Calculated properties

According to r²SCAN, Sm3Ru (Pnma) has a bulk modulus K of 54 GPa.

According to r²SCAN, the Mn11Ge8 (001) surface (Pnma) has a surface energy σ of 1.19 J/m^2.

At the r²SCAN level, Pb2Ti3O8 (C2/m) shows a high-frequency dielectric constant ε_∞ (r2SCAN) of 5.34.

At the r²SCAN level, MnFe4B2P (I4/mcm) shows a maximum local magnetic moment of 2.69 μB, a saturation magnetization of 1.67 T, an abs(P(E_F)) of 23 % and an energy gain of the FM state over the most stable alternative spin configuration of 25 meV per magnetic atom. In the lab, MnFe4B2P (alloy, tetragonal Cr5B3 type, I4/mcm) shows a saturation moment per atom of 0.9387 μB (5 K, SQUID magnetometry).

According to r²SCAN, langasite-type Sr3Fe3TaSi2O14 (remark: the magnetic order is undecided) has a total magnetic moment per atom of 0.22 μB/atom.

At the r²SCAN level, Pd7InGe2 (I4/mmm) shows a shear modulus G of 49 GPa and a Young's modulus E of 133 GPa.

At the r²SCAN+rVV10 level, CaIn2S4 (Pnma) shows a bulk modulus K of 76 GPa.

At the r²SCAN level, W11Cr5 (Pm) shows a shear modulus G of 136 GPa and a Young's modulus E of 346 GPa.

According to r²SCAN, Na3ErV2O8 (P2_1/c) has a formation enthalpy of -2.78 eV atom⁻¹.

At the the Bethe-Salpeter equation (on r²SCAN's bands, from HSE06's gap) level, α-Zn2V2O7 (gap: HSE06) shows an optical gap (first bright exciton, based on the HSE06 fundamental gap) of 3.02 eV.

At the r²SCAN level, the BaNi2Ge (001) surface (Pmmn) (spin polarization neglected) shows a WF of 1.59 eV.

At the r²SCAN level, the (001) surface of Pr2Ni2In (P4/mbm) (slab: large) shows an adsorption energy E_ads of C at the r2SCAN level of 2.24 eV, an adsorption energy E_ads of O at the r2SCAN level of -2.54 eV and a difference in adsorption energies (C minus O) at the r²SCAN level of 4.78 eV.